Computed values

Within r2SCAN, Pr3GaC (space group Pm-3m, No. 221) is found to have a DOS within ~0.2 eV of EF of 3.025 states/eV per atom, a spin polarisation of the electronic states near the Fermi level of 80.05 % and a maximum local spin moment of 2.012 Bohr magnetons. Within LAK, In3BN4 (space group P3m1) is found to have an average electron effective mass of 0.08 mₑ. Within PBE, hexagonal Gd2O3 (+2.4% [0001] uniaxial strain) is found to have a mean ε_trans of -0.577 %. ZrSiN2 (space group P4/mmm, No. 123) was studied in MACE-MPA-0 (machine-learned potential), where its cell volume per atom equals 11 Å³/atom. Within r2SCAN, a two-dimensional crystal of Zr3GeSSe7 (remark: doubtful) is found to have an electron affinity (EA) of 5.8 eV. fluorite-type SiO2 (space group Fm-3m, No. 225) was studied in LDA (remark: doubtful: it includes the strain energy of another functional's geometry), where its E − E(Ima2) equals 1090 meV/atom. Within PBEsol, Bi2ScAlO6 (space group R3) is found to have an average electron effective mass of 0.56 mₑ. Within PBEsol, TiSiC2 (space group P3m1, No. 156) (ordered, space group P3m1, 12% unlike pairs) (remark: doubtful: it includes the strain energy of another functional's geometry) is found to have a formation enthalpy of -0.2 eV/atom. Within PET-OMAD-S+D3(BJ) (machine-learned potential), In3Ga2AlAs6 (space group P-4m2) is found to have a G_Hill of 28.77 GPa, a modulus of elasticity (Hill average) of 75.02 GPa, an elastic modulus C11 of 110.2 GPa, an elastic modulus C12 of 29.35 GPa, an elastic modulus C13 of 51.36 GPa and an elastic modulus C33 of 89.72 GPa. Within rev-vdW-DF2, K2Hg3Ge2S8 (space group C2) (remark: doubtful: it includes the strain energy of another functional's geometry) is found to have a formation enthalpy of -0.6 eV/atom. Within PBE, alpha-TiO is found to have a DOS within ~0.2 eV of EF of 0.367 states/eV per atom. Ru2Ir2Cu3Al7 (space group P4mm, No. 99) (under biaxial strain of +1.2% in the (100) plane) was studied in PBE, where its length of lattice vector c equals 21.00 Å, its volumetric mass density equals 8.362 g/cm^3, its mean nearest-neighbor separation equals 2.584 Å, its shortest Ir nearest-neighbour distance equals 2.575 Å, its d_max from Ir to its first coordination shell equals 3.055 Å and its εzz (z normal to the (100) plane) equals -0.968 %. 3C-SiC (space group F-43m) was studied in PBEsol, where its E − E(Imm2) equals -604.2 meV/atom. purple plague (AuAl2) (space group Fm-3m, No. 225) (-1.5% [001] uniaxial strain) was studied in PBEsol, where its volumetric mass density equals 7.742 g/cm^3, its mean nearest-neighbor separation equals 2.595 Å, its shortest Au nearest-neighbour distance equals 2.595 Å, its d_max from Au to its first coordination shell equals 2.595 Å and its mean ε_trans equals 0.583 %. In the lab, unstrained AuAl2 (C1, Fm-3m) shows a density of 7.5 g/cm³. cubic BaTiO3 (space group Pm-3m, No. 221) was studied in PBE, where its lattice parameter a equals 4.020 Å, its volumetric mass density equals 5.959 g/cm^3, its mean nearest-neighbor separation equals 2.177 Å, its shortest Ba nearest-neighbour distance equals 2.843 Å and its d_max from Ba to its first coordination shell equals 2.843 Å. In the lab, BaTiO3 (Pm-3m) shows a = 4.035 Å (298 K, diffraction) and a density of 6.02 g/cm³ (cubic). InGaPSb (space group P3m1, No. 156) (at a pressure of 1.5 GPa) was studied in PBEsol, where its relative volume variation equals -2.391 %.